DFT results

crystal	space group	system	theory	volume [Å³ per atom]	observed
rhombohedral CuGeAsTe	R3m	-	PET-OMAD-S (machine-learned potential)	24	-
red ZnP₂	-	-	r²SCAN	20	volume = 19.82 Å³/atom (diffraction)
Ba3Mg3SbAs2H3	R3	-	PET-MAD-S 1.6 (machine-learned potential)	24	-
triclinic GaKGeSeS₃	P1	-	r²SCAN	28	-
tetragonal Al₂ZnNiSr	I4mm	-	optB88-vdW	19	-
CsCl-type InPd	-	under biaxial strain of +2% in the (111) plane	TM	18	-
hexagonal Al₄MgSr	P6/mmm	-	mBEEF	22	-
tetragonal Cu₄ScY₃	P4/mmm	-	GGA-PBEsol	19	-
monoclinic ordered NbAs₀.₅P₀.₅	Pc	-	GGA-PBEsol	16	-
tetragonal ZnCu₂Sc₃	P4/mmm	uniaxial [110] strain of +1%	rMS-RPBEl	18	-
cubic Na₄HF₃	Pm3̄m	-	GGA-PBEsol	13	-
PtPdSi	F-43m	-	MACE-MPA-0 (machine-learned potential)	16	-
monoclinic RbFrSe₃S	Cm	-	SG4	32	-
Ti2SiO	R3m	-	r²SCAN	12	-
beta-cristobalite SiO2	I-42d	+3% uniaxial strain along [100]	r²SCAN	16	unstrained SiO2 (P3221): volume = 12.54 Å³/atom (diffraction)
cubic Co₂Si	Fm3̄m	under biaxial strain of +2% in the (001) plane	DFT-LDA	12	unstrained Co2Si (Pnma): volume = 10.89 Å³/atom (diffraction)